Computed values

LiAs3O8 (P2/c) by r2SCAN+rVV10 => density 5.38 g/cm3, crystal binding energy relative to isolated atoms 4.18 eV atom⁻¹
Cd(OH)F (P-3m1), (0001) facet by r2SCAN+rVV10 => ionisation energy I at the semilocal level 8.31 eV, electron affinity at the semilocal level 5.58 eV
K7LaIrTa7O24 (P1) by r²SCAN => heat of formation -2.8 eV atom⁻¹
GaAlSe2S (P-3m1) by r2SCAN+rVV10 => heat of formation -0.9 eV atom⁻¹
Ta2VN5 (Cmcm) by r²SCAN => modulus of rigidity (G) 87 GPa, elastic modulus 231 GPa
LiMg2AlTe4 (Pmn2_1) by r2SCAN+rVV10 => heat of formation -0.9 eV atom⁻¹
La2Si2O7 (P-1) by r²SCAN => atomic volume 14 Å^3/atom; vs experiment: La2Si2O7 (P41): volume = 13.14 Å³/atom (diffraction)
Rb2Au (P-3m1) by r2SCAN+rVV10 => density 3.64 g/cm3, energy above the lowest-energy combination of other phases 79 meV atom⁻¹, crystal binding energy relative to isolated atoms 1.93 eV atom⁻¹